Simulation summary

## ordered GeS0.5Se0.5 in I41/amd, No. 141, at 2 GPa
r²SCAN+SOC results
remark: doubtful: the gap is so narrow that the bands may be crossed or inverted
calculated smallest direct gap: 0.081 eV
experiment: GeS0.5Se0.5 (alloy, Pnma) at ambient pressure: smallest direct gap = 1.38 eV (polarised absorption and photoreflectance)